First-principles data

| compound | symmetry | case | lab value | method | mean atomic volume [Å³/atom] |
|---|---|---|---|---|---|
| K3O4Cl | I4/mmm | - | - | HSE06 | 21.3 |
| Au2CdSnTe4 | I-42m | - | - | PET-MAD-S 1.6 (machine-learned potential) | 33.3 |
| Ba4SbTe2Cl | I4/mmm | - | - | mBEEF | 43.2 |
| W3V2C5 | P-6m2 | - | - | HSE06 | 9.8 |
| rock-salt InTe | - | -2% strain applied along the [111] axis | unstrained InTe (Fm-3m): volume = 29.22 Å³/atom (diffraction) | HISS | 29.6 |
| Nb4N5 | I4/m | +0.75% uniaxial strain along [100] | unstrained Nb4N5 (I4/m): volume = 11.28 Å³/atom (diffraction) | MACE-MPA-0 (machine-learned potential) | 11.5 |
| RbScS2 | P63/mmc | - | RbScS2 (R-3m): volume = 23.98 Å³/atom (293 K, diffraction) | rev-vdW-DF2 | 23.9 |
| H4SnNCl3 | R3 | 3 GPa | - | HSE06+D3 | 17.0 |